r2SCAN predicts that pyrite-type NiAs₂ (Pa3̄, #205) has a calculated density of 7.29 g/cm³, a signed distance to the hull of all other phases (positive above) of 18 meV/atom, a cohesive energy E_c of 3.73 eV per atom and a DOS at the Fermi level of 0.22 per eV per atom. As measured, it has a density of 7.24 g/cm³ (pyrite, 298 K).
linear response in PBEsol gives cubic TaH₂ (Fm3̄m, #225) an electron-phonon coupling constant of 0.72.
r2SCAN+rVV10, for the best-conducting or the mean polarisation gives rhombohedral Hg₂AuSbF₆ (R3̄, #148) an energy ħω_pl of the lowest plasma resonance (highest-conductivity or mean polarisation) of 3.25 eV.
GW (G₀W₀@r2SCAN) gives hexagonal BaSrCa₂Te₄ (P6₃/mmc, #194) (start: r²SCAN) a theoretical E_g of 3.0 eV.
r2SCAN predicts that monoclinic MgP₂O₆ (C2/c, #15) (temperature: 300) has a r2SCAN-BTE phonon thermal conductivity at 300 K, maximised over all directions of 12.16 W/(m K), a lattice contribution to the thermal conductivity at 300 K (directional average, single isotope per element, r2SCAN + BTE) of 7.46 W/(m K), a proportion of heat-carrying phonon scattering due to four-phonon interactions in an r2SCAN BTE calculation at 300 K of 18 % and a MFP below which phonons contribute 50% of κ_lat at 300 K (r²SCAN, BTE) of 14.1 nm.
HSE06+D3 gives PbFCl-type PbIF an atomic volume of 25 Å3/atom. When PbIF (P4/nmm) is measured, the volume is 26.33 Å³/atom (293 K, diffraction).
r2SCAN, of the electrons alone, at long wavelengths gives tetragonal Na₅CuO₂Te (P4/mmm, #123) a refractive index of 1.896 and a birefringence magnitude of 0.009.
derived from G₀W₀@r2SCAN predicts that RbGeBr3 (R3m) (start: r²SCAN) has a theoretical absolute offset of the G₀W₀ energy gap E_g from 1.7 eV of 0.15 eV.